Computed values

Within MACE-MPA-0 (machine-learned potential), PdAgC<sub>2</sub> (R-3m) (remark: doubtful: it relaxed to a cell whose proportions differ from the given one's by over 8%) is found to have a shear modulus (Hill average) of 18.61 GPa, a Young's modulus (Hill average) of 52.41 GPa, an elastic constant C11 of 110.8 GPa, an elastic constant C12 of 62.93 GPa, an elastic constant C13 of 116.6 GPa and an elastic constant C33 of 218.9 GPa.
TiVMoRu (F-43m) was studied in MACE-MPA-0 (machine-learned potential), where its shear modulus (Hill average) equals 91.69 GPa, its Young's modulus (Hill average) equals 243.4 GPa, its elastic constant C11 equals 435.1 GPa, its elastic constant C12 equals 134.4 GPa, its elastic constant C44 equals 65.10 GPa and its Poisson's ratio (Hill average) equals 0.327.
TaB2 (P63/mmc) was studied in PET-OMat-S (machine-learned potential), where its shear modulus (Hill average) equals 200.3 GPa, its Young's modulus (Hill average) equals 480.2 GPa, its elastic constant C11 equals 502.5 GPa, its elastic constant C12 equals 87.69 GPa, its elastic constant C13 equals 178.3 GPa and its elastic constant C33 equals 507.0 GPa. When TaB2 (P6/mmm) is measured, the shear modulus is 228 GPa (powder) and the Young's modulus is 551 GPa.
Within PET-MAD-S 1.6 (machine-learned potential), TaNb3Ga4 (Cm) is found to have a shear modulus (Hill average) of 72.19 GPa, a Young's modulus (Hill average) of 187.1 GPa, a highest zone-centre vibration of the computed cell of 293.2 cm⁻¹, an energy of mixing from NbGa and TaGa in the Cmcm structure of 0.438 meV/atom, a Poisson's ratio (Hill average) of 0.296 and a longitudinal speed of sound in a polycrystal of 5.174 km/s.
InAl<sub>3</sub>AsSb<sub>3</sub> (R3m) was studied in PET-OMat-S (machine-learned potential), where its shear modulus (Hill average) equals 26.77 GPa, its Young's modulus (Hill average) equals 67.91 GPa, its elastic constant C11 equals 90.03 GPa, its elastic constant C12 equals 32.14 GPa, its elastic constant C13 equals 25.35 GPa and its elastic constant C33 equals 94.56 GPa.
BaAu<sub>2</sub>Ga (R-3m) was studied in SevenNet-l3i5 (machine-learned potential), where its shear modulus (Hill average) equals 13.00 GPa, its Young's modulus (Hill average) equals 36.00 GPa, its elastic constant C11 equals 73.38 GPa, its elastic constant C12 equals 49.34 GPa, its elastic constant C13 equals 37.43 GPa and its elastic constant C33 equals 73.05 GPa.
ZrS<sub>2</sub> (Fd-3m) was studied in r2SCAN meta-GGA, where its shear modulus (Hill average) equals 30.05 GPa, its Young's modulus (Hill average) equals 73.58 GPa, its elastic constant C11 equals 72.60 GPa, its elastic constant C12 equals 30.38 GPa and its elastic constant C44 equals 38.08 GPa.
CaCu<sub>2</sub>Al (R-3m) was studied in PET-OMAD-S (machine-learned potential), where its shear modulus (Hill average) equals 30.03 GPa, its Young's modulus (Hill average) equals 76.18 GPa, its elastic constant C11 equals 150.2 GPa, its elastic constant C12 equals 48.79 GPa, its elastic constant C13 equals 16.57 GPa and its elastic constant C33 equals 72.67 GPa.
ZnSnSSe (R-3m) was studied in PET-MAD-S 1.6 (machine-learned potential), where its shear modulus (Hill average) equals 23.13 GPa, its Young's modulus (Hill average) equals 62.42 GPa, its elastic constant C11 equals 96.85 GPa, its elastic constant C12 equals 58.45 GPa, its elastic constant C13 equals 50.10 GPa and its elastic constant C33 equals 110.9 GPa.
Sc<sub>5</sub>Al<sub>3</sub>N<sub>8</sub> (Pmmm) was studied in PET-OMAD-S (machine-learned potential), where its shear modulus (Hill average) equals 165.1 GPa, its Young's modulus (Hill average) equals 394.2 GPa, its Poisson's ratio (Hill average) equals 0.194, its longitudinal speed of sound in a polycrystal equals 10.12 km/s, its transverse speed of sound in a polycrystal equals 6.234 km/s and its elastic Debye temperature equals 944.0 K.
Within PET-MAD-S 1.6 (machine-learned potential), Ti6AgAu (Pm-3) is found to have a shear modulus (Hill average) of 65.48 GPa, a Young's modulus (Hill average) of 167.2 GPa, a highest zone-centre vibration of the computed cell of 281.4 cm⁻¹, an energy of mixing from Ti3Au and Ti3Ag in the Pm-3n structure of 0.468 meV/atom, a Poisson's ratio (Hill average) of 0.277 and a longitudinal speed of sound in a polycrystal of 5.365 km/s.
YIrAl2 (Cmcm) was studied in PET-OMat-S (machine-learned potential), where its shear modulus (Hill average) equals 41.12 GPa, its Young's modulus (Hill average) equals 107.5 GPa, its Poisson's ratio (Hill average) equals 0.308, its longitudinal speed of sound in a polycrystal equals 4.511 km/s, its transverse speed of sound in a polycrystal equals 2.378 km/s and its elastic Debye temperature equals 296.0 K.
Within PET-MAD-S 1.6 (machine-learned potential), W<sub>2</sub>TiSi<sub>2</sub>C<sub>5</sub> (P3m1) is found to have a shear modulus (Hill average) of 87.31 GPa, a Young's modulus (Hill average) of 229.3 GPa, an elastic constant C11 of 313.6 GPa, an elastic constant C12 of 107.4 GPa, an elastic constant C13 of 151.2 GPa and an elastic constant C33 of 433.7 GPa.
Rh7Al (Fm-3m) was studied in GFN1-xTB (tight binding), where its shear modulus (Hill average) equals 106.3 GPa, its Young's modulus (Hill average) equals 267.6 GPa, its elastic constant C11 equals 285.5 GPa, its elastic constant C12 equals 134.6 GPa, its elastic constant C44 equals 133.7 GPa and its Poisson's ratio (Hill average) equals 0.259.
Within MACE-MPA-0+D3(BJ) (machine-learned potential), K2TlInO4 (P2/m) is found to have a shear modulus (Hill average) of 39.40 GPa, a Young's modulus (Hill average) of 101.7 GPa, a Poisson's ratio (Hill average) of 0.291, a longitudinal speed of sound in a polycrystal of 4.617 km/s, a transverse speed of sound in a polycrystal of 2.507 km/s and an elastic Debye temperature of 335.6 K.
Within DFT (PBEsol), MgSc<sub>2</sub>SiO<sub>6</sub> (R-3) is found to have a shear modulus (Hill average) of 92.84 GPa, a Young's modulus (Hill average) of 231.2 GPa, an elastic constant C11 of 334.4 GPa, an elastic constant C12 of 129.2 GPa and an elastic constant C13 of 53.10 GPa.
Within PET-OMat-S+D3(BJ) (machine-learned potential), I4BrCl (C2) (remark: doubtful: it relaxed to a cell whose proportions differ from the given one's by over 8%) is found to have a shear modulus (Hill average) of 3.93 GPa, a Young's modulus (Hill average) of 10.33 GPa, a highest zone-centre vibration of the computed cell of 246.8 cm⁻¹, an energy of mixing from I2Br and I2Cl in the C2 structure of 0.796 meV/atom and a Poisson's ratio (Hill average) of 0.315.
Within MACE-MPA-0+D3(BJ) (machine-learned potential), RbCdIrBr<sub>4</sub>Cl<sub>2</sub> (C2) is found to have a shear modulus (Hill average) of 5.82 GPa, a Young's modulus (Hill average) of 15.11 GPa, a highest zone-centre vibration of the computed cell of 305.7 cm⁻¹, an energy of mixing from RbCdIrCl6 and RbCdIrBr6 in the P312 structure of -1.578 meV/atom, a Poisson's ratio (Hill average) of 0.299 and a longitudinal speed of sound in a polycrystal of 2.135 km/s.
Within PET-MAD-S 1.6 (machine-learned potential), MoZn<sub>2</sub> (R-3m) (remark: doubtful: the cell is unstable against strain in DFT) is found to have a shear modulus (Hill average) of 49.52 GPa, a Young's modulus (Hill average) of 132.2 GPa, an elastic constant C11 of 203.1 GPa, an elastic constant C12 of 142.5 GPa, an elastic constant C13 of 62.85 GPa and an elastic constant C33 of 255.9 GPa.
Cu2Au7 (P-31m) was studied in EAM (force field), where its shear modulus (Hill average) equals 33.94 GPa, its Young's modulus (Hill average) equals 95.18 GPa, its elastic constant C11 equals 219.3 GPa, its elastic constant C12 equals 140.4 GPa, its elastic constant C13 equals 127.3 GPa and its elastic constant C33 equals 232.7 GPa.
Within DFT (PBEsol), RhNaK2F6 (Fm-3m, cubic) is found to have a shear modulus (Hill average) of 24.27 GPa, a Young's modulus (Hill average) of 62.34 GPa, an elastic constant C11 of 105.0 GPa, an elastic constant C12 of 19.73 GPa and an elastic constant C44 of 16.34 GPa.
TaNb (Fd-3m) was studied in MACE-MPA-0 (machine-learned potential), where its shear modulus (Hill average) equals 18.93 GPa, its Young's modulus (Hill average) equals 54.81 GPa, its elastic constant C11 equals 227.9 GPa, its elastic constant C12 equals 146.9 GPa, its elastic constant C44 equals 10.75 GPa and its Poisson's ratio (Hill average) equals 0.448.
Within DFT (PBEsol), In<sub>7</sub>As<sub>2</sub>Sb<sub>5</sub> (R3m) is found to have a shear modulus (Hill average) of 20.94 GPa, a Young's modulus (Hill average) of 54.46 GPa, an elastic constant C11 of 76.80 GPa, an elastic constant C12 of 32.32 GPa, an elastic constant C13 of 26.70 GPa and an elastic constant C33 of 83.59 GPa.
Within PET-MAD-S 1.6 (machine-learned potential), Y<sub>2</sub>CuPd (Fm-3m) is found to have a shear modulus (Hill average) of 32.13 GPa, a Young's modulus (Hill average) of 84.75 GPa, an elastic constant C11 of 123.6 GPa, an elastic constant C12 of 55.35 GPa, an elastic constant C44 of 30.85 GPa and a Poisson's ratio (Hill average) of 0.319.
Within DFT (PBEsol), In2Ga3P4Sb (R3m) is found to have a shear modulus (Hill average) of 35.70 GPa, a Young's modulus (Hill average) of 91.05 GPa, an elastic constant C11 of 118.3 GPa, an elastic constant C12 of 45.49 GPa, an elastic constant C13 of 35.99 GPa and an elastic constant C33 of 136.0 GPa.
Within rVV10, ZrHfGeS<sub>6</sub> (P3m1) is found to have a shear modulus (Hill average) of 23.42 GPa, a Young's modulus (Hill average) of 58.63 GPa, an elastic constant C11 of 128.5 GPa, an elastic constant C12 of 35.00 GPa and an elastic constant C13 of 11.89 GPa.
ZrSnPtS<sub>4</sub>Se<sub>2</sub> (Cm) was studied in rev-vdW-DF2, where its shear modulus (Hill average) equals 14.96 GPa, its Young's modulus (Hill average) equals 39.04 GPa, its highest zone-centre vibration of the computed cell equals 368.2 cm⁻¹ and its Poisson's ratio (Hill average) equals 0.305.
alpha-cristobalite SiO2 (P41212) was studied in r2SCAN meta-GGA, where its shear modulus (Hill average) equals 42.22 GPa, its Young's modulus (Hill average) equals 63.79 GPa, its elastic constant C11 equals 56.27 GPa, its elastic constant C12 equals 5.41 GPa, its elastic constant C13 equals -9.31 GPa and its elastic constant C33 equals 45.71 GPa. Measurements on it find a shear modulus of 39.1 GPa (Hill average of Brillouin-scattering elastic constants), a Young's modulus of 65.2 GPa (low cristobalite), a C11 of 59.4 GPa (Brillouin scattering), a C12 of 3.8 GPa (single crystal, Brillouin scattering), a C13 of -4.4 GPa (Brillouin scattering) and a C33 of 42.4 GPa (Brillouin scattering).
La<sub>2</sub>In<sub>2</sub>TeSe<sub>3</sub> (Pm) was studied in DFT (PBEsol), where its shear modulus (Hill average) equals 35.04 GPa, its Young's modulus (Hill average) equals 88.24 GPa, its Poisson's ratio (Hill average) equals 0.259, its longitudinal speed of sound in a polycrystal equals 3.977 km/s, its transverse speed of sound in a polycrystal equals 2.268 km/s and its elastic Debye temperature equals 251.5 K.
Within PET-OMat-S (machine-learned potential), InBiSnS (R3m) is found to have a shear modulus (Hill average) of 8.46 GPa, a Young's modulus (Hill average) of 22.73 GPa, an elastic constant C11 of 51.63 GPa, an elastic constant C12 of 39.10 GPa, an elastic constant C13 of 9.59 GPa and an elastic constant C33 of 26.51 GPa.
TiSi<sub>4</sub>C<sub>5</sub> (I-4) was studied in DFT (PBEsol), where its shear modulus (Hill average) equals 117.1 GPa, its Young's modulus (Hill average) equals 295.7 GPa, its elastic constant C11 equals 336.2 GPa, its elastic constant C12 equals 130.0 GPa and its elastic constant C13 equals 153.4 GPa.
Within DFT (PBEsol), GaBNP (Pmc2<sub>1</sub>) is found to have a shear modulus (Hill average) of 103.4 GPa, a Young's modulus (Hill average) of 256.9 GPa, a Poisson's ratio (Hill average) of 0.242, a Vickers hardness (empirical estimate) of 15.61 GPa and a longitudinal speed of sound in a polycrystal of 8.266 km/s.